Crystal  Symmetry  System  lab value  Functional  Result
KNaTa$_{2}$O$_{6}$  No. 225  -  -  HSE  theoretical largest energy gap near the Fermi level 3.588 eV; theoretical energy of the lowest unoccupied state relative to the highest occupied state 3.588 eV
Cd3Zn3S2Se4  Cm  Hg substituting for Zn (site 2 of 3), 1 in 9  -  HSE  theoretical largest energy gap near the Fermi level 1.846 eV; theoretical energy of the lowest unoccupied state relative to the highest occupied state 1.846 eV
wolframite-type MgWO$_{4}$  No. 13  point defect La$_{W}$, site fraction 1/8  undoped MgWO4 (wolframite, P2/c): band gap = 4.06 eV (direct, optical absorption)  HSE  theoretical largest energy gap near the Fermi level 2.070 eV; theoretical energy of the lowest unoccupied state relative to the highest occupied state 1.663 eV; net spin magnetization integrated over the cell 3 μB; highest spin magnetic moment among all atomic sites 0.787 μB
Ba$_{3}$SiO$_{5}$  No. 140  -  -  r²SCAN+D4  theoretical largest energy gap near the Fermi level 3.994 eV; theoretical energy of the lowest unoccupied state relative to the highest occupied state 3.994 eV
Cu$_{2}$InGaSe$_{4}$  No. 121  point defect Zn$_{Ga}$, site fraction 1/4  -  HSE  theoretical largest energy gap near the Fermi level 0.890 eV; theoretical energy of the lowest unoccupied state relative to the highest occupied state 0.000 eV
RbCrSe$_{2}$  No. 166  -  -  DD-PBE0  theoretical largest energy gap near the Fermi level 1.526 eV; theoretical energy of the lowest unoccupied state relative to the highest occupied state 1.526 eV; highest spin magnetic moment among all atomic sites 3.133 μB
In$_{3}$Ga$_{3}$Al$_{2}$P$_{8}$  No. 16  -  -  DD-RSH-CAM+SOC  theoretical largest energy gap near the Fermi level 2.169 eV; theoretical energy of the lowest unoccupied state relative to the highest occupied state 2.169 eV
NaAg$_{2}$InCl$_{6}$  No. 146  point defect Cd$_{In}$, site fraction 1/4  -  r²SCAN  theoretical largest energy gap near the Fermi level 2.290 eV; theoretical energy of the lowest unoccupied state relative to the highest occupied state 0.000 eV
GeBi4Te7  P-3m1  Sr substituting for Bi (site 2 of 2), 1 in 16  undoped GeBi4Te7 (layered, alternating Bi2Te3 quintuple and GeBi2Te4 septuple layers, PbBi4Te7 type, P-3m1): band gap = 0.17 eV (single crystal, 23 K, ARPES)  HSE  theoretical largest energy gap near the Fermi level 0.875 eV; theoretical energy of the lowest unoccupied state relative to the highest occupied state 0.000 eV
Hf$_{2}$SnSe$_{6}$  -  point defect Hf$_{Sn}$ (q = 0) in a sheet, 36-atom host supercell  -  HSE  theoretical largest energy gap near the Fermi level 0.957 eV; theoretical energy of the lowest unoccupied state relative to the highest occupied state 0.957 eV
MgZnO$_{2}$  No. 10  point defect V$_{O}$ (q = 0) (next to 1 Mg and 5 Zn), 32-atom host supercell  Mg0.5Zn0.5O (alloy): band gap = 4.5 eV (film, metastable solid solution)  CAM-B3LYP  theoretical largest energy gap near the Fermi level 5.068 eV; theoretical energy of the lowest unoccupied state relative to the highest occupied state 5.068 eV
W$_{4}$MoS$_{10}$  No. 160  -  -  HSE06+D3(BJ)  theoretical largest energy gap near the Fermi level 1.299 eV; theoretical energy of the lowest unoccupied state relative to the highest occupied state 1.299 eV